Calculated properties

Experimentally, bulk Hf2Ge (I4/mcm) has a band gap of 0 eV (metallic, no gap). Calculations on the (101) surface of Hf2Ge (I4/mcm) (8.2 Å film) with HSE06 yield a computed band gap of 0.00 eV.
With r²SCAN, we obtain for WSi(100) (P4/nmm, tetragonal) (11.0 Å slab) a computed band gap of 0.00 eV.
Calculations on Ag2Ga3Sn3 (C222) with HSEsol (remark: doubtful: it relaxed to a cell whose proportions differ from the given one's by over 8%) yield a computed band gap of 0.00 eV.
With OFR2, we obtain for La3LuCr4C2Si4 (Amm2) a computed band gap of 0.00 eV.
With LDA, we obtain for Mg2BrI3 (Pm) a computed band gap of 3.30 eV.
With BEEF-vdW, we obtain for an ultrathin sheet of InBr3 (C2/m, monoclinic) (3 ML) a computed band gap of 2.47 eV.
With SCAN+rVV10, we obtain for NbMo2CrN2 (P4mm, tetragonal) (remark: doubtful) a computed band gap of 0.00 eV.
Calculations on Nb2Ru6B(111) (Fm-3m, cubic) (9.1 Å slab) with HSE06 yield a computed band gap of 0.00 eV.
Calculations on the (100) surface of In2AlPSb2 (I-4m2) (4.4 Å film) with HISS+SOC yield a computed band gap of 1.71 eV.
Calculations on TaIrAl(10-10) (P-62m, hexagonal) (12.8 Å slab) with HSE06 yield a computed band gap of 0.00 eV.
Calculations on CuClI(100) (P-1, triclinic) (16.2 Å slab) with HISS yield a computed band gap of 0.00 eV.
With HSE06, we obtain for a thin (110)-oriented layer of Fe2CuAl3 (≈8 Å thick, Cu → Mn substitution at the outermost Cu sites) a computed band gap of 0.00 eV.
With PBEsol+DMFT, we obtain for MnCoFe6Pt2Ni6 (Cm, monoclinic) a computed band gap of 0.00 eV.
With HISS, we obtain for an ultrathin sheet of NiBi2F8 (C2/m, monoclinic) (1-layer slab) (remark: not the ground state) a computed band gap of 6.21 eV.
Calculations on Na2LiPSe4(100) (I-4, tetragonal) (10.7 Å slab) with HSE06 yield a computed band gap of 2.61 eV.
With HSE06, we obtain for MnNi4Si6 (I-42m) a computed band gap of 0.00 eV.
Experiment gives bulk BiSeI (Pnma) an optical gap of 1.3 eV (light polarised E parallel to c). With TASK, we obtain for an ultrathin sheet of BiSeI (P2_1/m, monoclinic) (2 ML) a computed band gap of 2.42 eV.
Measurements on bulk HfGe (Pnma) find a band gap of 0 eV (metallic, no gap). With HSE06, we obtain for HfGe(001) (Fm-3m, cubic) (10.7 Å slab) a computed band gap of 0.00 eV.
With HSE06+D3(BJ), we obtain for Hf3VS4Se4 (Pm) a computed band gap of 0.00 eV.
In the lab, bulk In2S3 (beta, tetragonal, I41/amd) shows a band gap of 2.0 eV (single crystal, optical absorption). Calculations on corundum-type In2S3(10-10) (7.6 Å slab) with mTASK yield a computed band gap of 2.91 eV.
With HISS, we obtain for YSc2N3(100) (Pmmn, orthorhombic) (9.7 Å slab) a computed band gap of 2.00 eV.
Calculations on BaMg2Te2S (Imm2) with HSE06 yield a computed band gap of 1.74 eV.
With LDA, we obtain for Ba2CoN2 (I4/mmm) a computed band gap of 0.00 eV.
Calculations on FeCo3(11-20) (R-3m, rhombohedral) (6.2 Å slab) with HISS yield a computed band gap of 0.00 eV.